Simulation summary

| formula | symmetry | system | functional | result | observed |
|---|---|---|---|---|---|
| B2NP | Pmc21 | +3.6% biaxial strain in the (001) plane | r²SCAN0 | theoretical lowest direct bandgap 2.611 eV | - |
| barium yttrium copper selenide (BaYCuSe3) | Cmcm | -3% biaxial strain in the (001) plane, other dimensions held | hybrid DFT (HSE06) | theoretical lowest direct bandgap 2.019 eV | - |
| magnesium zinc oxide (Mg2Zn3O5) | I4/mmm | - | WC | theoretical lowest direct bandgap 2.743 eV | Zn0.6Mg0.4O (alloy, wurtzite, P63mc): optical gap = 4.35 eV (film, 298 K, approximate, excitonic absorption edge, barrier layers, optical transmittance) |
| sodium tin arsenide (NaSnAs) | P63mc | - | HSE06+D3(BJ) | theoretical lowest direct bandgap 1.034 eV | smallest direct gap = 0.76 eV (powder, diffuse reflectance) |
| cubic nitrogen dioxide | Im-3 | - | RS-DDH | theoretical lowest direct bandgap 6.572 eV | - |
| Mg2SSe | R-3m | +0.5% biaxial strain in the (0001) plane | RS-DDH | theoretical lowest direct bandgap 3.891 eV | - |
| CaGeS2 | Pm | - | DFT (r2SCAN) | theoretical lowest direct bandgap 0.884 eV | - |
| MgAt2 | P42/nmc | - | DFT (LDA) | theoretical lowest direct bandgap 1.732 eV | - |
| Rb4AuBr3 | Cmmm | on the lattice of Cs4AuBr3 | rSCAN | theoretical lowest direct bandgap 3.548 eV | - |
| CaSiTeO6 | P-6c2 | +4.5% uniaxial strain along [0001], other dimensions held | AM05 | theoretical lowest direct bandgap 3.508 eV | - |
| rubidium lithium iridium iodide (Rb2LiIrI6) | P-3m1 | at 1 GPa | hybrid DFT (HSE06) | theoretical lowest direct bandgap 2.641 eV | - |
| MgSb4O8 | P-1 | - | DFT (LDA) | theoretical lowest direct bandgap 1.921 eV | - |
| tin monosulfide | Pnma | +2.4% uniaxial strain along [001], other dimensions held | RS-DDH | theoretical lowest direct bandgap 1.077 eV | unstrained SnS (orthorhombic, Pnma): smallest direct gap = 1.3 eV (bulk) |
| trirutile Bi2MgO6 | - | -1% biaxial strain in the (001) plane | CAM-B3LYP | theoretical lowest direct bandgap 4.035 eV | unstrained Bi2MgO6 (P42/mnm): band gap = 1.8 eV (powder, optical band gap) |
| Li2SiS3 | Cmc21 | - | DFT (LDA) | theoretical lowest direct bandgap 3.113 eV | - |
| CdBe3S3Se | R3m | - | hybrid DFT (HSE06) | theoretical lowest direct bandgap 1.932 eV | - |
| scandium gallium aluminum nitride (ScGaAlN3) | I4mm | +1.5% biaxial strain in the (110) plane | PBE0 | theoretical lowest direct bandgap 2.782 eV | - |
| Cd2BeSTe2 | I-4m2 | - | HSE06@PBE | theoretical lowest direct bandgap 1.733 eV | - |
| magnesium zinc oxide (MgZn3O4) | Cmmm | -2.4% uniaxial strain along [100] | DFT-PBEsol | theoretical lowest direct bandgap 1.315 eV | Mg0.25Zn0.75O (alloy, wurtzite, P63mc): band gap = 3.8 eV (film, 300 K, optical absorption) |
| sodium copper zirconium sulfide (Na2Cu2ZrS4) | C2/m | - | hybrid DFT (HSE06) | theoretical lowest direct bandgap 0.844 eV | - |
| NaYO2 | P63/mmc | -1% uniaxial strain along [11-20] | hybrid DFT (HSE06) | theoretical lowest direct bandgap 5.695 eV; elastic strain energy 0.927 meV/atom; uniaxial normal stress (compression negative) -2.129 GPa | - |
| platinum dioxide | P63mc | +2% biaxial strain in the (0001) plane, other dimensions held | rev-vdW-DF2 | theoretical lowest direct bandgap 1.802 eV | - |
| AlBN2 | Cm | +1.5% biaxial strain in the (001) plane | DSH | theoretical lowest direct bandgap 5.498 eV | - |
| sodium lithium selenide (NaLiSe) | P42/mmc | - | SCAN+rVV10 | theoretical lowest direct bandgap 3.174 eV | - |
| YSH | P-6m2 | -1.6% biaxial strain in the (11-20) plane | hybrid DFT (HSE06) | theoretical lowest direct bandgap 2.927 eV | - |
| B3PAsSb | P3m1 | at 4 GPa | PBEsol+D3(BJ) | theoretical lowest direct bandgap 1.668 eV | - |
| hexagonal molybdenum ditelluride | - | +1.5% shear strain between [1-100] and [0001] | HSEsol | theoretical lowest direct bandgap 1.406 eV | MoTe2 (P63/mmc): smallest direct gap = 1.06 eV (roughly, as the A exciton's energy, at an unstated temperature, by spectroscopic ellipsometry, on exfoliated multilayer flakes) |
| GaAgSeTe | Cc | - | HSEsol | theoretical lowest direct bandgap 1.133 eV | - |
| barium zincate | Cmcm | - | DD-r²SCANH | theoretical lowest direct bandgap 4.915 eV | - |
| KGeO6I | P312 | +2.4% uniaxial strain along [1-100] | optB88-vdW | theoretical lowest direct bandgap 1.614 eV | - |
| intermetallic CsNaAuBi | Ama2 | - | r²SCAN+D3(BJ) | theoretical lowest direct bandgap 0.739 eV | - |
| Ca4NPTe | Cmcm | on the lattice of Ca4NAsTe | hybrid DFT (HSE06) | theoretical lowest direct bandgap 1.894 eV | - |